Simulation summary

MgZnO2 in P3m1, (11-20) surface, 4.9 Å film
functional: HSE06@PBE
computed band gap: 3.98 eV
experimental value: Mg0.5Zn0.5O (alloy): band gap 4.5 eV (film)

Sc₂GaAl₃N₆(100) in C2/m, No. 12, 13.6 Å film
functional: r2SCAN
computed band gap: 1.12 eV

CoNiPd2Si8 in Pmmm
functional: LDA
computed band gap: 0.00 eV

TiPtPb in F-43m, No. 216
functional: PBEsol
computed band gap: 0.76 eV

CdZnCl₄ in C2/m, No. 12, ultrathin sheet, 3 layers
functional: PBE+D3(BJ)
computed band gap: 3.83 eV

ScGaO3 in R3c, (11-20) surface, 5.2 Å film
functional: LDA
computed band gap: 2.88 eV

ferroelectric lithium tantalate in R3c, No. 161
functional: HSE06@PBE
computed band gap: 5.65 eV
experimental value: band gap 4.8 eV (powder, UV-vis diffuse reflectance)

tetragonal strontium hafnate(100) in I4/mcm, No. 140, 5.7 Å film
functional: PBEsol
remark: doubtful
computed band gap: 3.66 eV
experimental value: bulk SrHfO3 (cubic perovskite, Pm-3m): band gap 6.1 eV

In₂PBr in Pmn2₁, No. 31
functional: RPBE
computed band gap: 0.97 eV

InGa₃N₄ in P1, No. 1
functional: r2SCAN
computed band gap: 1.36 eV
experimental value: In0.25Ga0.75N (alloy, wurtzite, P63mc): band gap 2.71 eV (film, spectroscopic ellipsometry)

chalcopyrite silver gallium selenide(110), 6.3 Å film
functional: PBE0@PBE
computed band gap: 2.93 eV
experimental value: bulk AgGaSe2 (chalcopyrite, I-42d): band gap 1.8 eV (298 K, direct)

InGaO3 in Cm
functional: HSE06@PBE
computed band gap: 2.76 eV
experimental value: InGaO3 (β-Ga2O3 type, C2/m): band gap 3.3 eV (approximate)

lithium sodium carbonate in C2/m, No. 12
functional: r2SCAN
computed band gap: 5.21 eV

WMo₂S₆ in Cm, No. 8, ultrathin sheet, 1 layer
functional: HSE06
computed band gap: 2.20 eV

MgZn4S5 in I-4
functional: PBE0@PBE
computed band gap: 4.33 eV

Na₂MgPb(10-10) in P6₃/mmc, No. 194, 4.5 Å film
functional: PBE
computed band gap: 0.16 eV
experimental value: bulk Na2MgPb (P63/mmc): band gap 0 eV (metallic, no gap)